Calculated properties

Crystal; Space group; Method; Result; measured
potassium lithium sulfide (KLiS); P4/nmm, tetragonal; G0W0 from r2SCAN, before the exciton; calculated fundamental gap from G0W0 without electron–hole interaction 5.27 eV; -
Sr5NbN5; Pbcm; HSE06 hybrid DFT; average volume per atom 19.0 Å³ per atom; volume = 19.22 Å³/atom (diffraction)
calcium copper phosphide (Ca4Cu7P5); R3m, rhombohedral; r2SCAN meta-GGA; magnetic moment 0.00 μB/atom; -
BaPb3 intermetallic; Pm-3m, cubic; r2SCAN meta-GGA; E_form -0.46 eV atom⁻¹; BaPb3 (R-3m): formation enthalpy = -176 kJ/mol
BiCdO2I; Cmcm; r2SCAN+D4; D_calc 7.66 g/cm³; -
potassium bismuth titanium oxide (KBiTi2O6); P4mm, tetragonal; r2SCAN+rVV10; "D_calc 5.90 g/cm³; energy relative to the most stable decomposition products -3 meV/atom; cohesive energy 5.76 eV atom⁻¹"; K0.5Bi0.5TiO3 (alloy, tetragonal, P4mm): density = 5.77 g/cm³ (ceramic, 298 K, X-ray density, powder XRD Rietveld)
cadmium indium selenide; I-42m, tetragonal; r2SCAN+rVV10; average volume per atom 28.5 Å³ per atom; -
marcasite-type chromium diantimonide; -; r2SCAN+rVV10; average volume per atom 23.1 Å³ per atom; volume = 22.59 Å³/atom (diffraction)
RbCs2SbBr6; Fm-3m, cubic; HSEsol; calculated electronic band gap 3.51 eV; -
MgNiO2; R-3m; r2SCAN+U; magnetic moment 0.00 μB/atom; -
ScCoGa intermetallic; Pnma, orthorhombic; GGA-PBE; average volume per atom 15.6 Å³ per atom; -
scandium iron silicide (Sc2Fe3Si); P63/mmc, hexagonal; r2SCAN meta-GGA; calculated electronic band gap 0.00 eV; -